Calculated properties

| Formula | Symmetry | System | Method | Remark | Heat of formation [eV atom⁻¹] | experiment |
|---|---|---|---|---|---|---|
| hexagonal Ag₃AsCa₃P₂ | P-62m | - | GGA-PBEsol | - | -0.81 | - |
| orthorhombic HfO₄V | Pmc2₁ | - | GGA-PBE | - | -2.88 | - |
| monoclinic PtSe₄Sn | C2/m | nanosheet, 1-layer-thick film | rev-vdW-DF2 | - | -0.28 | - |
| sinoite (N₂OSi₂) | - | - | GGA-PBEsol | doubtful: it includes the strain energy of another functional's geometry | -1.77 | formation enthalpy -888 kJ/mol (powder, 298.15 K, Knudsen-cell mass spectrometry) |
| tetragonal Al₄CuRu | I422 | - | rev-vdW-DF2 | doubtful: it includes the strain energy of another functional's geometry | -0.29 | - |
| rhombohedral Cl₁₈Ge₂Pb₃Si | R32 | - | DFT-LDA | doubtful: it includes the strain energy of another functional's geometry | -1.14 | - |
| Pd2TeSe3 | P21 | - | GGA-PBEsol | - | -0.30 | - |
| tetragonal ordered HfSn₀.₂₅Ge₀.₂₅Si₀.₅O₄ | P-4m2 | - | SevenNet-l3i5 (machine-learned potential) | - | -2.81 | - |